Q: What does GGA-PBE give for Sr₂AgInO₄ (P4/mmm, tetragonal)?
A: The average volume per atom is 18.2 Å³ per atom.

Q: What does MACE-MPA-0+D3(BJ) (machine-learned potential) give for alpha-TiNBr (Pmmn) (-1.5% uniaxial strain along [001])?
A: The average volume per atom is 17.8 Å³ per atom.
Measurements on unstrained TiNBr (Pmmn) find a volume of 18.26 Å³/atom (diffraction).

Q: What does MACE-MPA-0+D3(BJ) (machine-learned potential) give for Ga3BP4 (R3m)?
A: The average volume per atom is 17.9 Å³ per atom.

Q: What does r²SCAN give for InGa₂AlO₆ (Cm, monoclinic)?
A: The average volume per atom is 11.0 Å³ per atom.

Q: What does r2SCAN+D3(BJ) give for InB₂N₂P (P3m1, trigonal)?
A: The average volume per atom is 10.1 Å³ per atom.

Task: estimate the GGA-PBEsol result for PdCoGaAl (P4mm, tetragonal) (at a pressure of 8 GPa).
Answer: average volume per atom 12.3 Å³ per atom

Task: estimate the MACE-MPA-0 (machine-learned potential) result for ScPb₂TaO₆ (Amm2, orthorhombic).
Answer: average volume per atom 14.3 Å³ per atom

Task: estimate the EAM (force field) result for PdAu (R-3m, rhombohedral) ((0001) plane strained biaxially by +1.5%).
Answer: average volume per atom 16.0 Å³ per atom

Q: What does GGA-PBE give for Sc₆Cr₂CN (Fm-3m, cubic)?
A: The average volume per atom is 18.2 Å³ per atom.

Task: estimate the PET-MAD-S 1.6 (machine-learned potential) result for InGa2As3 (Pm) (Pm order with 44% unlike pairs).
Answer: average volume per atom 24.6 Å³ per atom

Q: What does EAM (force field) give for fcc copper (ε_[111] = +2.4%, uniaxial)?
A: The average volume per atom is 12.0 Å³ per atom.
When unstrained Cu (Fm-3m) is measured, the volume is 11.81 Å³/atom (diffraction).

Task: estimate the PET-OMat-S (machine-learned potential) result for ordered In₀.₅Al₀.₅Sb (P-4m2, tetragonal).
Answer: average volume per atom 33.2 Å³ per atom

Q: What does GGA-PBE give for LuNbO4 (P-4m2)?
A: The average volume per atom is 11.5 Å³ per atom.

Task: estimate the PET-OMat-S (machine-learned potential) result for cobalt(II) selenide (P6₃/mmc, hexagonal).
Answer: average volume per atom 14.7 Å³ per atom
When CoSe (P63/mmc) is measured, the volume is 15.12 Å³/atom (diffraction).

Task: estimate the GGA-PBE result for Pt₃CuAl₄ (R3, rhombohedral).
Answer: average volume per atom 14.7 Å³ per atom

Task: estimate the MACE-MPA-0 (machine-learned potential) result for CoPt₃Si₈ (Cmmm, orthorhombic).
Answer: average volume per atom 15.5 Å³ per atom